Task: estimate the r2SCAN result for triclinic AgMnPO₄ [P1̄].
Answer: maximum spin magnetic moment on a single atom 4.563 Bohr magnetons

Q: What does PBEsol give for a neutral Al monovacancy (VAl) in trigonal AlBN₂ [P3m1] (biaxial ε∥ = -1% on (0001), 36 atoms/cell) (remark: doubtful)?
A: The maximum spin magnetic moment on a single atom is 0.475 Bohr magnetons.

Task: estimate the PBE result for monoclinic Pb₆Zr₃Ti₃O₁₇Cl [Cm] (remark: doubtful).
Answer: maximum spin magnetic moment on a single atom 0.097 Bohr magnetons

Task: estimate the RPBE result for the (100) surface of FeAlF5 [Immm] (5.4 Å film).
Answer: maximum spin magnetic moment on a single atom 3.611 Bohr magnetons

Q: What does PBE give for orthorhombic K₂MnS₂ [Ibam]?
A: The maximum spin magnetic moment on a single atom is 4.159 Bohr magnetons.
When K2MnS2 (Ibam) is measured, the ordered moment is 2.279 μB (orthorhombic K2MnS2 type, single crystal, for Mn, 4 K, single-crystal neutron diffraction).

Q: What does r2SCAN give for a neutral Rb monovacancy (VRb) in cubic Rb₂PbCl₆ [Fm3̄m] (simulation box of 36 atoms)?
A: The maximum spin magnetic moment on a single atom is 0.035 Bohr magnetons.

Task: estimate the PBE result for Cu replacing Mg (CuMg) in trigonal MgCdSTe [P3m1] (+1% biaxial strain in the (0001) plane (indexed on the ordered cell), 1 in 9).
Answer: maximum spin magnetic moment on a single atom 0.226 Bohr magnetons

Q: What does PBE give for S replacing Cl (SCl) in beta-CsCl (1 in every 16 substituted) (remark: doubtful)?
A: The maximum spin magnetic moment on a single atom is 0.500 Bohr magnetons.

Q: What does PBE give for rhombohedral MgNiO₂ [R3̄m]?
A: The maximum spin magnetic moment on a single atom is 1.551 Bohr magnetons.

Q: What does rVV10 give for monoclinic H₂CoO₂ [C2/m]?
A: The maximum spin magnetic moment on a single atom is 2.490 Bohr magnetons.

Task: estimate the r2SCAN result for monoclinic Fe₂AlGaF₁₀ [C2/m].
Answer: maximum spin magnetic moment on a single atom 3.622 Bohr magnetons

Q: What does rev-vdW-DF2 give for tetragonal VZr₂NbO₈ [I4̄]?
A: The maximum spin magnetic moment on a single atom is 1.747 Bohr magnetons.

Task: estimate the PBE result for In substituting for Si (site 1 of 2) in HfZrSi2O8 [I-4] (1 in 4).
Answer: maximum spin magnetic moment on a single atom 0.089 Bohr magnetons

Task: estimate the SCAN result for an ultrathin sheet of rhombohedral MnBiSbTe₄ [R3m] (2-layer-thick film).
Answer: maximum spin magnetic moment on a single atom 4.309 Bohr magnetons

Q: What does PBE give for cubic CsRbMnHgF₆ [F4̄3m]?
A: The maximum spin magnetic moment on a single atom is 2.797 Bohr magnetons.

Task: estimate the r2SCAN result for orthorhombic MgFeF₄ [Cmmm].
Answer: maximum spin magnetic moment on a single atom 3.731 Bohr magnetons